With MACE-MPA-0+D3(BJ) (machine-learned potential), we obtain for BaO6SrTiZr (space group F-43m) an incompressibility of 164 GPa.
Calculations on the perovskite lanthanum rhodate (100) surface (film thickness 5.7 Å) with DFT (LDA) yield an average nearest-neighbor distance of 2.044 Å, a z_max − z_min of the slab's atomic positions of 4.848 Å and a min. internuclear distance of 1.946 Å.
Experiment gives bulk CuGaSe2 (I-42d) a band gap of 1.68 eV (bulk). With r²SCAN+D3(BJ), we obtain for the (110) surface of chalcopyrite CuGaSe2 (space group I-42d) (7.9 Å film) a theoretical energy band gap of 1.45 eV.
In the lab, WO3 (P4/nmm) shows a = 5.303, c = 3.935 Å (diffraction). Calculations on tetragonal tungsten trioxide (space group P4/nmm) with DFT-r2SCAN yield a lattice parameter along the a axis of 5.327 Å.